Calculated properties

* lithium tantalate (space group Pm-3m): DFT (LDA) volume per atom 12.0 Å³ per atom; vs experimental value: LiTaO3 (R3c): volume 10.56 Å³/atom (diffraction)
* KRb3Tl2I6 (space group C2): DFT (LDA) volume per atom 42.3 Å³ per atom
* BGaInP3 (space group P3m1), (0001) in-plane biaxial strain of -1%: hybrid DFT (HSE06) volume per atom 18.7 Å³ per atom
* CoNiS2 (space group P-4m2), +1% strain applied along the [100] axis: rVV10 volume per atom 16.7 Å³ per atom
* BaInN (space group P4/nmm): DFT (r2SCAN) volume per atom 24.0 Å³ per atom
* Cs2HgSe (space group Fm-3m): DFT-PBEsol volume per atom 37.8 Å³ per atom
* YAgP (space group P-6m2): DFT (r2SCAN) volume per atom 20.1 Å³ per atom
* Ta4NiPd5 (space group Cmmm): HSE12 volume per atom 15.4 Å³ per atom